{"compound": "Ga4AlAs5", "space_group": "I-4", "method": "PET-MAD-S 1.6+D3(BJ) (machine-learned potential)", "frequency of the lowest Γ-point optical mode (negative values denote imaginary frequencies) [cm-1]": 92.02}
{"compound": "YInN2", "space_group": "P4/mmm", "method": "MACE-MPA-0 (machine-learned potential)", "elastic constant C44 [GPa]": 85.98, "isotropic Poisson ratio (VRH)": 0.244, "aggregate compressional wave velocity VP [km s⁻¹]": 6.272, "transverse acoustic velocity vT in polycrystalline form [km s⁻¹]": 3.649, "elastic Debye temperature θD [K]": 500.1}
{"compound": "monoclinic Sb4SeTe5", "space_group": "Cm", "system": "under an applied pressure of 2 GPa", "method": "PET-MAD-S 1.6+D3(BJ) (machine-learned potential)", "volume [Å³ per atom]": 30.0}
{"compound": "Nb2O5", "space_group": "Pmmn", "experiment": "Nb2O5 (C2/c): volume 11.91 Å³/atom (diffraction)", "method": "PBEsol", "volume [Å³ per atom]": 13.9}
{"compound": "tetragonal Li2SrNb2O7", "space_group": "I4/mmm", "system": "(001) in-plane biaxial strain of +2%", "method": "PBEsol", "strain perpendicular to the (001) plane [%]": -2.615}
{"compound": "tetragonal HfWO5", "space_group": "I4mm", "method": "PBEsol", "volume [Å³ per atom]": 19.2}
{"compound": "Au3In3N2Sb2", "space_group": "P4mm", "system": "at 0.5 GPa", "method": "RPBE", "volume [Å³ per atom]": 22.2}
{"compound": "Sr2MnO3", "space_group": "Immm", "method": "PBE", "density [g/cm3]": 5.101, "mean nearest-neighbour distance [Å]": 2.153, "lattice constant a [Å]": 3.628, "b-axis lattice constant [Å]": 3.916, "c-axis lattice parameter [Å]": 12.75, "average distance from the Mn site to its 4 nearest neighbors [Å]": 1.962}
{"compound": "orthorhombic AgCu3Ni2Sn2", "space_group": "Amm2", "method": "PBEsol", "remark": "doubtful: it includes the strain energy of another functional's geometry", "formation energy per atom [eV atom⁻¹]": -0.03}
{"compound": "monoclinic Li4MnTeO6", "space_group": "C2", "method": "r2SCAN", "max. atomic spin moment ms [Bohr magnetons]": 4.510}
{"compound": "tetragonal Li2TaNbO6", "space_group": "P4/m", "method": "HSE06@PBE", "calculated direct band gap [eV]": 4.269}
{"compound": "full-Heusler MnFe2Si", "system": "-1.2% [111] uniaxial strain", "experiment": "unstrained MnFe2Si (L2_1 full Heusler, Fm-3m): a = 5.663 Å (300 K, powder XRD)", "method": "PBEsol", "lattice constant a [Å]": 5.508, "density [g/cm3]": 7.741, "mean nearest-neighbour distance [Å]": 2.360, "minimum first-shell distance around Mn [Å]": 2.365, "first-shell Mn bond distance (max.) [Å]": 2.392, "average lateral strain [%]": 0.261}
{"compound": "rhombohedral VCr3Si4", "space_group": "R3", "system": "(0001) in-plane biaxial strain of +0.8%", "method": "PW91", "volume [Å³ per atom]": 12.6}
{"compound": "tetragonal TaNbC2", "space_group": "P4/mmm", "method": "SevenNet-0 (machine-learned potential)", "elastic constant C44 [GPa]": 93.49, "isotropic Poisson ratio (VRH)": 0.310, "aggregate compressional wave velocity VP [km s⁻¹]": 6.676, "transverse acoustic velocity vT in polycrystalline form [km s⁻¹]": 3.505, "elastic Debye temperature θD [K]": 519.4}
{"compound": "orthorhombic MgZnO2", "space_group": "Pmc21", "system": "+3% [100] uniaxial strain", "method": "AM05", "volume [Å³ per atom]": 12.1}
{"compound": "InP3O9", "space_group": "Cc", "method": "HSE06@PBE", "calculated direct band gap [eV]": 6.663}
{"compound": "CuNiF4", "space_group": "Cmmm", "system": "-1.5% uniaxial strain along [100]", "method": "PBE", "remark": "doubtful", "lattice constant a [Å]": 6.553, "b-axis lattice constant [Å]": 6.798, "c-axis lattice parameter [Å]": 3.136, "density [g/cm3]": 4.713, "mean nearest-neighbour distance [Å]": 2.002, "minimum first-shell distance around F [Å]": 1.969}
{"compound": "rhombohedral MnFeV2O6", "space_group": "R3", "method": "PBE+U", "volume [Å³ per atom]": 10.8}
{"compound": "trigonal ScSnGeSbSe5", "space_group": "P3m1", "system": "(0001) in-plane biaxial strain of +2%", "method": "r²SCAN0", "remark": "doubtful: it includes the strain energy of another functional's geometry", "ΔE vs. the undeformed cell [meV atom⁻¹]": 16.86}
{"compound": "cubic Al3InN4", "space_group": "Pm-3m", "system": "under an applied pressure of 3 GPa", "method": "PBE", "calculated band gap Eg [eV]": 2.23}
{"compound": "Pb2HfSnO6", "space_group": "Pmm2", "method": "SevenNet-l3i5 (machine-learned potential)", "volume [Å³ per atom]": 14.4}
{"compound": "monoclinic Au2Ni3Sn2", "space_group": "C2/m", "system": "+0.75% [001] uniaxial strain", "method": "PET-OMat-S (machine-learned potential)", "ΔE vs. the undeformed cell [meV atom⁻¹]": 0.272, "uniaxial tensile stress (negative in compression) [GPa]": 0.663}
{"compound": "GeSb2Te4", "system": "atomically thin sheet", "method": "rev-vdW-DF2", "remark": "doubtful", "valence band maximum below the vacuum level [eV]": 5.31}
{"compound": "InGaSe3", "space_group": "R-3", "method": "PBEsol", "remark": "doubtful: it includes the strain energy of another functional's geometry", "formation energy per atom [eV atom⁻¹]": -0.43}
{"compound": "trigonal CdZn5SeTe5", "space_group": "P3m1", "method": "SevenNet-l3i5 (machine-learned potential)", "formation energy per atom [eV atom⁻¹]": -0.49}
{"compound": "tetragonal Fe2Co3Ni3", "space_group": "P-4m2", "system": "(001) in-plane biaxial strain of +1%", "method": "LDA", "lattice constant a [Å]": 3.497, "c-axis lattice parameter [Å]": 6.725, "density [g/cm3]": 9.382, "mean nearest-neighbour distance [Å]": 2.418, "minimum first-shell distance around Co [Å]": 2.417, "first-shell Co bond distance (max.) [Å]": 2.473}
{"compound": "tetragonal Pb2HfTiO6", "space_group": "I4mm", "system": "under an applied pressure of 2.5 GPa", "method": "rev-vdW-DF2", "hole effective mass mh* harmonically averaged over directions [mₑ]": 0.465}
{"compound": "monoclinic Pb5Se2Te3", "space_group": "C2/m", "method": "r2SCAN", "remark": "doubtful", "average electron effective mass [mₑ]": 0.16}
{"compound": "trigonal Hf3Zr3Al6C10", "space_group": "P3m1", "method": "PBE", "lattice constant a [Å]": 3.345, "c-axis lattice parameter [Å]": 27.60, "density [g/cm3]": 6.773, "mean nearest-neighbour distance [Å]": 2.146, "minimum first-shell distance around Al [Å]": 1.931, "first-shell Al bond distance (max.) [Å]": 2.062}
{"compound": "rhombohedral LaBiCr2O6", "space_group": "R3", "system": "under an applied pressure of 5 GPa", "method": "LDA+U", "calculated band gap Eg [eV]": 2.12}
{"compound": "orthorhombic GaAl3As4", "space_group": "Amm2", "system": "(100) in-plane biaxial strain of +1.2%", "experiment": "unstrained Ga0.25Al0.75As (alloy, F-43m): band gap 2.0 eV (300 K, indirect, Schottky barrier photoresponse)", "method": "GLLB-SC", "calculated band gap Eg [eV]": 1.75}
{"compound": "PbS", "space_group": "Cmcm", "experiment": "PbS (cubic, Fm-3m): density 7.5 g/cm³", "method": "r²SCAN+rVV10", "lattice constant a [Å]": 4.130, "b-axis lattice constant [Å]": 11.73, "c-axis lattice parameter [Å]": 4.259, "density [g/cm3]": 7.700, "mean nearest-neighbour distance [Å]": 2.682}